Computed values

DFT-r2SCAN run on ordered CdS0.5Se0.5 in #8, +1.5% shear strain between [100] and [010] finished: average nearest-neighbor distance ⟨dNN⟩ = 2.584 Å, smallest first-neighbour distance of sulfur = 2.553 Å, maximum first-shell S–neighbour separation r_max = 2.578 Å
DFT-PBEsol run on ordered Ta0.5Nb0.5C in #164 finished: density of states within about 0.4 eV of the Fermi energy = 0.337 states/eV per atom
DFT-PBE run on Al2TaNbN4O2 in #1, -1.6% uniaxial strain along [100] finished: calculated minimum vertical band gap = 2.975 eV
DFT (LDA) run on Pt2ReGa in #225 finished: density of states within about 0.2 eV of the Fermi energy = 1.149 states/eV per atom, average band velocity magnitude at EF = 2.922 10⁵ m/s
DFT-PBEsol run on InMnCl3 in #160 (remark: not the ground state; doubtful) finished: hole eff. mass (directional harmonic avg.) = 0.525 m₀
mBJ run on HAlO2 in Cmc21, +0.8% biaxial strain in the (010) plane (remark: doubtful) finished: hole eff. mass (directional harmonic avg.) = 1.422 m₀
DFT-PBEsol run on ordered GeS0.5Se0.5, isolated sheet finished: frequency of the lowest Γ-point optical mode (negative values denote imaginary frequencies) = -92.57 1/cm
DFT-HSE06 run on Sn5Ge7 in C2, -1.5% biaxial strain in the (010) plane finished: calculated minimum vertical band gap = 0.592 eV
DFT-PBEsol run on Sc2FeO3S in P-6m2, no spin finished: mean atomic volume = 13.5 Å^3/atom
r²SCAN+D3(BJ) run on Au5HI4 in #139 finished: conduction-band effective mass = 0.27 m₀
DFT-PBE run on CsScMo2O8 in #164, -0.5% uniaxial strain along [1-100] finished: calculated VBM–CBM gap = 3.62 eV
MS2 run on Fe6PtCo in #123, -3% biaxial strain in the (110) plane finished: net magnetic moment μ = 2.32 Bohr magnetons per atom
DFT-PBEsol run on Cd3InScO6 in #160, at 10 GPa finished: conduction-band effective mass = 0.18 m₀
MACE-MPA-0 (machine-learned potential) run on BaSrHfZrO6 in #129 finished: ΔE vs. F-43m order = 1.135 meV atom⁻¹
DFT-PBEsol run on Fe3GaB in #221 finished: volumetric mass density = 7.625 g/cm³, average nearest-neighbor distance ⟨dNN⟩ = 2.047 Å, a = 3.780 Å, mean B-site bond distance (CN = 6) = 1.890 Å
DFT-r2SCAN run on AlSe, isolated sheet, +1.5% uniaxial strain along a shortest lattice vector finished: resulting in-plane strain in the transverse direction = -0.120 %
DFT-PBE run on ordered Sc0.5In0.5N in #164, +1.2% uniaxial strain along [0001] finished: strain energy = 1.698 meV atom⁻¹, uniaxial normal stress (compression negative) = 3.880 GPa
PBEsol+SOC run on chalcopyrite CdSnAs2 (remark: doubtful: so small a gap may close between the k-points) finished: calculated VBM–CBM gap = 0.03 eV; vs lab value: band gap = 0.27 eV (300 K, reflectance spectra)
r²SCAN+rVV10 run on WSSe in #187 (remark: doubtful: it includes the strain energy of another functional's geometry) finished: E_form = -0.77 eV atom⁻¹
DFT-PBEsol run on C in #227, +4.5% uniaxial strain along [001], other dimensions held finished: strain energy = 36.06 meV atom⁻¹, uniaxial normal stress (compression negative) = 45.33 GPa
DFT-PBE run on Hf2TiN3 in #12, +3.6% uniaxial strain along [001] finished: density of states within about 0.4 eV of the Fermi energy = 0.371 states/eV per atom, strain energy = 14.95 meV atom⁻¹, uniaxial normal stress (compression negative) = 12.05 GPa
DFT-PBEsol run on B2 ScRu in Pm-3m, +1.5% uniaxial strain along [110] finished: mean atomic volume = 16.0 Å^3/atom; vs lab value: unstrained ScRu (Pm-3m): volume = 16.43 Å³/atom (diffraction)
MACE-MPA-0 (machine-learned potential) run on Mn3GaN in #221, +1.5% biaxial strain in the (001) plane finished: mean atomic volume = 11.2 Å^3/atom; vs lab value: unstrained Mn3GaN (Pm-3m): volume = 11.85 Å³/atom (diffraction)
SevenNet-l3i5 (machine-learned potential) run on Ba2ZrPbO6 in #123 finished: isotropic shear modulus μ (Hill approximation) = 71.80 GPa, Hill-averaged Young's modulus = 182.5 GPa, elastic stiffness c11 = 229.9 GPa, elastic stiffness c12 = 95.12 GPa, elastic stiffness c13 = 75.98 GPa, elastic stiffness c33 = 240.6 GPa
DFT-PBE run on Cd2HfSnO6 in #87 (remark: doubtful) finished: hole eff. mass (directional harmonic avg.) = 2.824 m₀
HSE06@PBE run on α-B6O, +0.8% uniaxial strain along [1-100] finished: calculated minimum vertical band gap = 2.813 eV
DFT (LDA) run on GeSi2 in Cm, +1.5% uniaxial strain along [001] finished: conduction-band effective mass = 0.28 m₀
DFT-PBEsol run on Cs4CdNi3F12 in #166, +3.6% biaxial strain in the (0001) plane, other dimensions held (remark: doubtful) finished: conduction-band effective mass = 7.33 m₀
DFT-PBEsol run on ordered Co3As0.5P0.5 in #5 finished: net magnetic moment μ = 0.71 Bohr magnetons per atom
PET-OMat-S (machine-learned potential) run on ZrAlB4 in #47 (remark: without LO-TO splitting) finished: highest optical phonon frequency at Γ = 933 1/cm
DFT-PBE run on SnGe3 in P-4m2, +1% biaxial strain in the (110) plane finished: mean atomic volume = 27.8 Å^3/atom
PBE+U run on LiMn3F7 in #15 finished: max. atomic spin moment ms = 4.670 μ_B